{"compound": "FeB-type hafnium monosilicide(1 0 0) surface", "space_group": "Pnma, no. 62", "system": "slab thickness = 13.8 Å", "method": "DFT-PBE", "γ_surf [J/m2]": 2.44}
{"compound": "TaNbN2", "space_group": "Pmm2", "system": "neutral Nb-on-Ta antisite, 32-atom cell", "method": "DFT-PBE", "average DOS within approximately ±0.4 eV of the Fermi level [states/eV per atom]": 0.093}
{"compound": "indium monobismuthide(1 0 0) surface", "space_group": "P4/nmm, no. 129", "system": "slab thickness = 14.7 Å", "method": "WC", "vacuum work function [eV]": 4.13}
{"compound": "WTiC₂(112̄0) surface", "space_group": "R3̄m, no. 166", "system": "slab thickness = 6.1 Å", "method": "DFT (r2SCAN)", "remark": "doubtful: it includes the strain energy of another functional's geometry", "γ_surf [J/m2]": 3.21}
{"compound": "Ta₂NbN₃", "system": "film with its surfaces parallel to the (101̄0) planes, approximately 14 Å thick, indexed in the unit cell of the ordered structure", "method": "DFT (LDA)", "average DOS within approximately ±0.2 eV of the Fermi level [states/eV per atom]": 0.404}
{"compound": "AuInSn(112̄0) surface", "space_group": "R3̄m, no. 166", "system": "slab thickness = 4.7 Å", "method": "r2SCAN+SOC", "remark": "doubtful: it includes the strain energy of another functional's geometry", "γ_surf [J/m2]": 0.59}
{"compound": "Li2AuP", "space_group": "P63/mmc", "method": "DFT (r2SCAN)", "average DOS within approximately ±0.4 eV of the Fermi level [states/eV per atom]": 0.072}
{"compound": "hexagonal zinc(II) sulfide(101̄0) surface", "system": "slab thickness = 6.6 Å", "method": "Stillinger-Weber (force field)", "γ_surf [J/m2]": 1.03}
{"compound": "LaLuO2Cl2", "space_group": "Imma", "method": "DFT-PBE", "relative permittivity ε_r (electronic contribution, averaged over directions)": 4.276, "zero-frequency electronic refractive index (directional average)": 2.068}
{"compound": "InGaSe₂", "space_group": "P3̄m1, no. 164", "system": "two-dimensional crystal, 3-layer", "method": "r2SCAN+D4", "remark": "doubtful", "ionisation energy [eV]": 5.83}
{"compound": "Ga4Al2N3P3", "space_group": "Cm", "system": "C substituting for N (site 2 of 3), 11.1% C", "method": "DFT-PBEsol", "length of lattice vector a [Å]": 13.03, "unit-cell parameter b [Å]": 3.444, "c-axis lattice parameter [Å]": 8.427, "doped-site bond distance d_avg, averaged over the 4 nearest neighbours [Å]": 2.020, "change in average atomic volume [%]": -0.022}
{"compound": "CdCl2-type nickel dichloride", "space_group": "R3̄m, no. 166", "system": "two-dimensional crystal, 3-layer", "method": "DFT (LDA)", "ionisation energy [eV]": 6.35}
{"compound": "SnGeSi", "space_group": "P3m1, no. 156", "method": "DFT-PBEsol", "length of lattice vector a [Å]": 4.163, "c-axis lattice parameter [Å]": 10.22, "density ρ [g/cm3]": 4.751, "average nearest-neighbor distance [Å]": 2.512, "closest contact distance among atoms other than hydrogen [Å]": 2.407}
{"compound": "GeSn2N4", "space_group": "P21/m", "method": "DFT-PBE", "remark": "doubtful: it includes the strain energy of another functional's geometry", "formation energy [eV atom⁻¹]": 0.26}
{"compound": "α-Si3N4", "space_group": "P31c", "system": "neutral N interstitial, 28-atom cell, Si-rich", "method": "DFT (r2SCAN)", "remark": "doubtful: it includes the strain energy of another functional's geometry", "E_f [eV]": 7.28}
{"compound": "L12 Fe₃Pt(1 1 1) surface", "system": "slab thickness = 8.5 Å", "method": "DFT (LDA)", "average DOS within approximately ±0.2 eV of the Fermi level [states/eV per atom]": 1.350, "degree of spin polarisation around E_F [%]": -39.63, "largest on-site spin moment [μB]": 2.673}
{"compound": "TiAu4", "space_group": "I4/m", "system": "(001) surface, 4.0 Å film", "method": "PET-OMat-S (machine-learned potential)", "γ_surf [J/m2]": 1.24}
{"compound": "Y₂CoAgSb₂(112̄0) surface", "space_group": "R3m, no. 160", "system": "slab thickness = 6.8 Å", "method": "WC", "remark": "doubtful: it includes the strain energy of another functional's geometry", "γ_surf [J/m2]": 1.28}
{"compound": "Ti2C", "space_group": "Fd-3m", "system": "(001) surface, 6.4 Å film", "method": "DFT-PBEsol", "average DOS within approximately ±0.2 eV of the Fermi level [states/eV per atom]": 0.769}
{"compound": "GeSnO₄(0 0 1) surface", "space_group": "P2₁/c, no. 14", "system": "slab thickness = 5.1 Å", "method": "DFT-PBE", "E_vac − E_CBM [eV]": 6.21}
{"compound": "Hf₃Zr₃N₄O₆", "space_group": "Cm, no. 8", "system": "C_N center (site 4 of 4), site fraction 1/8", "method": "DFT-PBE", "total spin moment m_s of the cell [μB]": 1, "largest on-site spin moment [μB]": 0.371}
{"compound": "Ga3AlO6", "space_group": "R3", "method": "hybrid DFT (HSE06)", "calculated largest E_g near the Fermi energy [eV]": 5.290, "calculated energy of the lowest unoccupied state relative to the highest occupied state [eV]": 5.290, "measured": "Al0.5Ga1.5O3 (alloy, monoclinic beta, C2/m): band gap 5.15 eV (film, XPS energy loss onset)"}
{"compound": "In₃AlGa₂Zn₃O₁₂", "space_group": "Cm, no. 8", "method": "PBE+D3", "remark": "doubtful", "orientationally averaged effective hole mass (harmonic average) [m_e]": 1.406}
{"compound": "In₆Al₂N₇As", "space_group": "Cm, no. 8", "system": "Pb_In center (site 5 of 6), site fraction 1/12", "method": "DFT-PBE", "average DOS within approximately ±0.4 eV of the Fermi level [states/eV per atom]": 0.118}